{"formula": "rhombohedral Pb2SSe(11-20) surface", "sg": "R-3m", "case": "d_slab = 4.3 Å", "xc": "PBEsol", "ionization energy [eV]": 4.9}
{"formula": "Sb2Te3", "sg": "R-3m", "case": "sheet, 1 layer", "xc": "PBEsol+D3(BJ)", "ionization energy [eV]": 4.8}
{"formula": "monoclinic Sc5AlN6(100) surface", "sg": "C2/m", "case": "d_slab = 6.7 Å", "xc": "PBE", "ionization energy [eV]": 3.3}
{"formula": "rutile GeO2", "sg": "P42/mnm", "case": "(100) surface, 4.4 Å film", "xc": "HSE06@PBE", "ionization energy [eV]": 10.0}
{"formula": "rhombohedral Ga2Al3As3Sb2(11-20) surface", "sg": "R3m", "case": "d_slab = 6.2 Å", "xc": "PBE", "ionization energy [eV]": 5.0}
{"formula": "tetragonal SnMgO2(100) surface", "sg": "P4/nmm", "case": "d_slab = 7.8 Å", "xc": "PBE", "ionization energy [eV]": 4.4}
{"formula": "InP", "case": "film, in (110) orientation,, approximately 8 Å thick, with As on the outermost P sites", "xc": "PBE", "ionization energy [eV]": 4.9}
{"formula": "orthorhombic GeS", "case": "nanosheet, thickness of 2 layers", "lab value": "GeS (orthorhombic (GeS-type, Pnma)): ionisation energy = 5.7 eV (photoemission)", "xc": "rev-vdW-DF2", "ionization energy [eV]": 5.1}